Simulation summary

With r2SCAN, we obtain for Ba2AmHfO6 (P4/mmm) a largest local moment of 4.48 μ_B and a saturation magnetic polarisation Js of 0.00 T.
Calculations on Ga2GeO5 (Pnnm) (temperature: 300) with Boltzmann equation in the hybrid HSE06 yield a HSE06-BTE ⟨κl⟩ at room temperature of 4.30 W/(m K), a HSE06-BTE phonon thermal conductivity at room temperature, minimised over all directions of 3.08 W/(m K), a HSE06 Boltzmann-transport lattice thermal conductivity anisotropy (highest/lowest direction) at room temperature of 1.72, a mean relative phonon linewidth at room temperature (BTE, HSE06) of 2.99 % and an off-diagonal share of the lattice thermal conductivity at room temperature in an HSE06 BTE calculation of 13.38 %.
With HSE06, we obtain for BiAlO3 (Pcca) a cell volume per atom of 13.4 Å³ per atom.
With r2SCAN, we obtain for AgCu2SbSe4 (I-42m) a ρ of 5.78 g/cm3, a decomposition energy ΔEd (compound minus competing phases) of 15 meV/atom and a cohesive energy per atom of 3.12 eV per atom.
Calculations on Ca2UO5 (C2/c) with r2SCAN yield a net spin moment of 0.00 μB/atom.
With HSE06, we obtain for nitratine (NaNO3) (R-3c) a cell volume per atom of 12.7 Å³ per atom. In experiments on NaNO3 (R-3c), the volume is 12.48 Å³/atom (293 K, diffraction).
With r2SCAN, we obtain for AgGa3As2Se2 (P-4m2) a phonon thermal conductivity κph in the direction where it is highest, from the Boltzmann equation with r2SCAN at room temperature of 3.05 W/(m K).
Calculations on ordered Mg0.25Cd0.75S (P-43m) with r2SCAN+rVV10 yield a ρ of 4.17 g/cm3, a decomposition energy ΔEd (compound minus competing phases) of 17 meV/atom and a cohesive energy per atom of 3.26 eV per atom.
Calculations on the (111) surface of Mo5Mn (P4/mmm) with r2SCAN yield a surface energy γ of 3.00 J m⁻².
With DD-RSH-CAM with spin-orbit coupling, we obtain for PbCu2SiS4 (P3_221) a theoretical smallest vertical gap relative to the band gap Eg, both from DD-RSH-CAM of 0.17 eV.
With r2SCAN+rVV10, we obtain for the (103) surface of BaLaO (P4/nmm) a surface energy γ of 0.54 J m⁻².
Calculations on TlSnSe3 (P-1) with perturbation theory (r2SCAN) yield an ion-clamped dielectric constant passed to AMSET of 9.2.
Calculations on the (108) surface of KBaCu2Te4 (I4mm) with r2SCAN+rVV10 (remark: perhaps lowered by a distortion) yield a surface energy γ of 0.47 J m⁻².
Calculations on HfSe2 (P-3m1) with Boltzmann equation in r2SCAN+rVV10 yield an off-diagonal fraction κOD/κL at room temperature (BTE, r2SCAN) of 0.83 %, a r2SCAN Boltzmann-transport lattice thermal conductivity anisotropy (highest/lowest direction) at room temperature of 5.17, a lowest directional κL at room temperature (r2SCAN+vdW) of 2.22 W/(m K), a mean relative phonon linewidth at room temperature (dispersion-corrected r2SCAN) of 2.8 % and an orientation-averaged phonon thermal conductivity at room temperature from r²SCAN Boltzmann transport calculations of 8.39 W/(m K).
With G0W0 from r2SCAN, we obtain for LiTiO2 (I41/amd) a quasiparticle band narrowing at the Fermi energy (G₀W₀ on top of r²SCAN) of 6 %, a r2SCAN+G0W0 occupied QP bandwidth of 1.13 eV and a Fermi-level renormalisation factor Z from single-shot GW on r²SCAN of 0.574.
Calculations on LiGaSi2O6 clinopyroxene (C2/c) with an optimally tuned hybrid (PBE-based) yield a tuned percentage of short-range HF exchange of 34.3 % and a Wannier spread Ω of the orbital used for tuning of 0.89 Å².
With PBEsol+DMFT at 600 K with J = 0.6 eV and no U on the anions, paramagnetic, at long wavelengths, we obtain for CoAl3O6 (R3) (j: 0.6, double counting: following, bands: pbesol, kelvin: 600, wavelength: 633) a long-wavelength refractive index from DMFT of 2.19.
With r2SCAN+rVV10, we obtain for NdBrF2 (R-3m) (remark: 4f moments left out) a net spin moment of 0.00 μB/atom.
Calculations on ordered HgSn0.5Si0.5P2 (I-4) with r2SCAN yield a ρ of 6.00 g/cm3, a decomposition energy ΔEd (compound minus competing phases) of 16 meV/atom and a cohesive energy per atom of 2.86 eV per atom.
Calculations on Y6TeO12 (R-3) (temperature: 300, mass of: Te, mass: 96.0) with Boltzmann equation in the hybrid HSE06, with Te's mass set to 96 yield a proportion of lattice thermal conductivity due to interband phonon tunnelling at room temperature (Boltzmann transport, HSE06, modified mass for one element) of 7.46 %, a Γ_4ph/Γ_total of heat-carrying modes (300 K, BTE, HSE06, modified mass for one element) of 7.3 %, a MFP above which phonons carry half of the heat at room temperature (HSE06 Boltzmann transport, mass of one element altered) of 43.5 nm, a lattice thermal conductivity along the a axis at room temperature from the Boltzmann transport equation using HSE06, with the mass of one element altered of 5.27 W/(m K), a b-axis lattice thermal conductivity κ_lat at room temperature with mass substitution on one element (HSE06, phonon BTE) of 5.27 W/(m K) and a c-axis κL at room temperature (HSE06, phonon BTE, one element's mass modified) of 6.68 W/(m K).
With r2SCAN, we obtain for Sb4AsTe7 (P-3m1) a signed spin polarisation of the current (majority +, minority −) of 0.00 %, an ωp,min over all directions of 1.87 eV, a largest plasma energy ħω_p along any direction of 2.78 eV, an electron mean free path–resistivity product λρ_0 of 38.3 10⁻¹⁶ Ω m², a ρ × λ (best axis) of 32.8 10⁻¹⁶ Ω m² and a ρλ figure of merit along the least favorable axis of 57.7 10⁻¹⁶ Ω m².
Calculations on K4CoMo3O12 (P-1) with r2SCAN+U yield a net spin moment of 0.00 μB/atom.
With r2SCAN, we obtain for the (100) surface of ordered ScMg0.75Zn0.25 (P4/mmm) a surface energy γ of 1.24 J m⁻².
Calculations on Mg2Al2Se4S (P-3m1) with PBEsol, with HSE06's band energies yield a hole mobility weighted by the density-of-states effective mass to the power 3/2 of 33 cm²/Vs and a hole mobility μh in the ab plane of 39 cm²/Vs.
Calculations on LaRuGe3 (I4mm) with r2SCAN yield a shear modulus of 53 GPa and an E of 135 GPa.
With r2SCAN, we obtain for CaNiRuB2 (C2/c) a ρ of 5.49 g/cm3, a decomposition energy ΔEd (compound minus competing phases) of 24 meV/atom, a cohesive energy per atom of 5.52 eV per atom and an electronic density of states at the Fermi level N(EF) of 0.25 per eV per atom.
With r2SCAN, we obtain for Y6MgRh2 (Immm) a signed spin polarisation of the current (majority +, minority −) of 0.00 %, an ωp,min over all directions of 1.16 eV, a largest plasma energy ħω_p along any direction of 1.98 eV, an electron mean free path–resistivity product λρ_0 of 34.7 10⁻¹⁶ Ω m², a ρ × λ (best axis) of 22.9 10⁻¹⁶ Ω m² and a ρλ figure of merit along the least favorable axis of 58.6 10⁻¹⁶ Ω m².
Calculations on ordered Hf0.5Ti0.5O2 (P2/c) with r2SCAN+U yield a ρ of 7.23 g/cm3. When Hf0.5Ti0.5O2 (Pbcn) is measured, the density is 7.21 g/cm³.
Calculations on Cu2BeGeS4 (I-4) with HSE06, of the electrons alone, at long wavelengths yield an optical birefringence of 0.013 and a refractive index of 2.547.
Calculations on BaLuCuFeO5 (P4mm) with r2SCAN yield a theoretical direct gap Eg^dir of 1.04 eV.
Calculations on the (001) surface of ordered In0.5Al0.5P (P-4m2) with r2SCAN yield a surface energy γ of 1.13 J m⁻².
Calculations on ordered Mg2In2.5Ga0.5 (P-1) with r2SCAN yield a cell volume per atom of 22.6 Å³ per atom.